Calculated properties

Task: estimate the r2SCAN+D3(BJ) result for a two-dimensional crystal of WSSe in Pm, #6 (1 layer).
Answer: calculated band gap 1.78 eV
When WSSe (P3m1) is measured, the optical gap is 1.84 eV (film, 1 layer, photoluminescence band centre).

Q: What does MVS give for CaCo2Si2 (100) in I4/mmm, #139 (11.5 Å film)?
A: The calculated band gap is 0.00 eV.

Q: What does HISS give for TaSeTe in P3m1, #156?
A: The calculated band gap is 0.00 eV.

Q: What does HSE12 give for ordered Mg0.5Zn0.5SiO3 (001) in C2/c, #15 (9.9 Å film)?
A: The calculated band gap is 4.76 eV.